As measured, InAs0.5Sb0.5 (alloy, zinc blende, F-43m) has a band gap of 0.11 eV (film, 5 K, magneto-infrared transmission). According to HSEsol, ordered InAs0.5Sb0.5 (P3m1) has a computed Eg of 0.00 eV.

At the PBE+D3(BJ) level, a 2D sheet of BiSbSe3 (R3m) (2 ML) shows a computed Eg of 0.38 eV.

At the HSE06@PBE level, the (010) surface of InGaAlP3 (Imm2) (6.0 Å film) shows a computed Eg of 1.12 eV.

When Al2O3 (α, R-3c) is measured, the band gap is 8.7 eV (single crystal). At the AM05 level, Al2O3 (R3m) shows a computed Eg of 4.13 eV.

According to RPBE, Sn6Ge8Si3C3 (Pm) has a computed Eg of 0.00 eV.

According to RPBE, BaSrZr2O6 (Fm-3m) has a computed Eg of 3.30 eV.

According to r2SCAN+SOC, the (1 1 0) face of HfTiGe2Si2 (F222) (6.5 Å thick) has a computed Eg of 0.00 eV.

At the DFT (PBEsol) level, the (11-20) surface of In4GaP2As3 (R3m) (6.3 Å film) shows a computed Eg of 0.42 eV.

Experiment gives Ga1.5Al0.5O3 (alloy, monoclinic beta, C2/m) a band gap of 5.15 eV (film, XPS energy loss onset). At the DFT (PBE) level, ordered Ga1.5Al0.5O3 (Cm) shows a computed Eg of 2.42 eV.

In the lab, bulk ZnP2 (P43212) shows a band gap of 2.1 eV (single crystal, indirect gap). At the DFT (PBEsol) level, the (0 0 1) face of red ZnP2 (4.6 Å thick) shows a computed Eg of 1.50 eV.

According to r2SCAN meta-GGA, KAgAlF5 (Pmmm) has a computed Eg of 3.76 eV.

According to DFT (PBEsol), the (1 0 0) face of WPtNi (Imm2) (6.8 Å thick) has a computed Eg of 0.00 eV.

In the lab, KI (Fm-3m) shows a band gap of 6.17 eV. At the DFT (PBE) level, CsCl-type KI shows a computed Eg of 3.27 eV.

Measurements on bulk CsI3 (Pnma) find a band gap of 1.79 eV (single crystal). At the DFT-LDA level, the (0 0 1) face of CsI3 (Pnma) (5.0 Å thick) shows a computed Eg of 2.06 eV.

At the HSE06 hybrid DFT level, a 2D sheet of Y2ClF shows a computed Eg of 0.00 eV.

According to DFT (PBE), the (0 0 1) face of SrMgO2 (Pnma) (5.7 Å thick) has a computed Eg of 2.88 eV.